When C<sub>9</sub>H<sub>17</sub>NO<sub>4</sub> (space group P2<sub>1</sub>, monoclinic) is calculated with r²SCAN+rVV10, the elastic constant C<sub>46</sub> is -0.2 GPa. We ran HSE06 on Ba<sub>2</sub>OPo (space group P4/nmm, tetragonal) and found that its calculated direct band gap is 2.40 eV, its bandgap calculated with spin–orbit coupling (SOC) is 1.70 eV and its calculated minimum vertical band gap in the presence of SOC is 1.70 eV. We ran r²SCAN+rVV10 on BaS<sub>3</sub> (space group P-42<sub>1</sub>m, tetragonal) and found that its calculated E<sub>g</sub> is 1.8 eV. As measured, BaS3 (P-421m) has a band gap of 2.51 eV (nanostructure, diffuse reflectance). We ran r²SCAN+rVV10 on BaGa<sub>2</sub>Se<sub>2</sub>Te<sub>2</sub> (space group Cccm, orthorhombic) and found that its electron DOS mass m<sub>de</sub> is 0.34 m_0, its effective density of states for electrons at room temperature is 5.1e+18 per cm³, its energy difference between the first and second conduction bands is 1.30 eV, its m<sub>h</sub> is 0.74 m_0, its density of states effective mass of holes is 1.6 m_0 and its N<sub>v</sub> at room temperature is 5.3e+19 per cm³. When GeLaPt<sub>2</sub>Sb (space group P2<sub>1</sub>/m, monoclinic) is calculated with HSE06, the bandgap calculated with spin–orbit coupling (SOC) is 0.00 eV. We ran r²SCAN+SOC on Co<sub>2</sub>In<sub>5</sub>Zn (space group P4<sub>2</sub>/m, tetragonal) and found that its Co orbital magnetic moment (spin quantization axis along c) is 0.032 μ_B and its orbital moment of Co for a-axis magnetisation is 0.036 μ_B. When BiBr<sub>6</sub>CdTl (space group P-31c, trigonal) is calculated with r²SCAN+rVV10, the nearest-neighbour Cd–Br distance is 2.78 Å, the nearest-neighbour Bi–Br distance is 2.87 Å and the nearest-neighbour Tl–Br distance is 3.26 Å. When CGe<sub>2</sub>La<sub>3</sub>Y (space group Immm, orthorhombic) is calculated with r²SCAN, the small-sphere absorption in water over the 400–700 nm range is 15 μm²/μm³ and the small-sphere absorption in water over the 700–1350 nm range is 5.9 μm²/μm³.